First-principles data

KBa$_2$PCl$_2$ [P$\bar{6}$m2, No. 187]; DFT-PBE; E$_{form}$: -1.71 eV atom⁻¹
GaB$_2$N$_2$As [P3m1, No. 156], at 7.5 GPa; DFT-PBEsol; unit-cell edge length a: 3.035 Å; cell parameter along the c axis: 7.499 Å; calculated density: 5.394 g cm⁻³; nearest-neighbor distance averaged over all atoms: 1.753 Å; minimum first-shell coordination distance d$_{min}$ of B: 1.533 Å; longest B bond length in the first coordination shell: 2.027 Å
K$_2$NiF$_6$ [Fm$\bar{3}$m, No. 225]; HSEsol; calculated energy band gap: 4.13 eV
Li$_2$SO$_3$ [Cc, No. 9]; WC (remark: doubtful: it includes the strain energy of another functional's geometry); E$_{form}$: -1.76 eV atom⁻¹; vs measured: Li2SO3 (phase not stated): formation enthalpy -1169 kJ/mol
CdCl2 [R-3m]; PBE+D3(BJ); cell volume per atom: 25.0 A^3/atom; vs measured: volume 24.94 Å³/atom (diffraction)
YInF6 [P4/mmm], +0.75% biaxial strain in the (110) plane; PET-MAD-S 1.6 (machine-learned potential); cell volume per atom: 19.3 A^3/atom
CoCu [P4/nmm]; DFT-PBE; N(E) within ~0.2 eV of E$_F$: 0.840 states/eV per atom; mean magnitude of the group velocity on the Fermi surface: 3.494 10⁵ m/s; spin polarization around the Fermi energy: -63.73 %; G$_H$: 69.13 GPa; E$_{Hill}$: 181.5 GPa; elastic stiffness constant C$_{11}$: 271.5 GPa
α-Zn3P2 [P42/nmc], -3% uniaxial strain along [110], other dimensions held; HSE06@PBE; calculated minimum vertical band gap: 0.938 eV; vs measured: unstrained Zn3P2 (P42/nmc): band gap 1.51 eV (300 K)
ordered WS$_{0.5}$Se$_{1.5}$, sheet, uniaxial strain of +3% in the sheet plane, transverse to the shortest primitive vector; SCAN; CBM effective mass: 0.29 mₑ
Mo$_4$MnFeB$_4$ [P4/m, No. 83], biaxially strained by +3% in the (001) plane, cell otherwise fixed; DFT-PBEsol; N(E) within ~0.2 eV of E$_F$: 0.497 states/eV per atom; spin polarization around the Fermi energy: -19.05 %; maximum local spin moment: 2.063 μ_B; energy difference ΔE with respect to the unstrained lattice: 36.86 meV/atom; mean in-plane stress (negative in compression): 17.98 GPa
Hf$_2$Zr$_3$CN$_4$ [R$\bar{3}$m, No. 166], -1% isotropic strain within the (0001) plane; DFT-r2SCAN; cell volume per atom: 11.9 A^3/atom
CdZn$_2$S$_3$ [P3m1, No. 156], uniaxial strain ∥ [1$\bar{1}$00]: -2.4%; DFT-PBE; cell volume per atom: 21.8 A^3/atom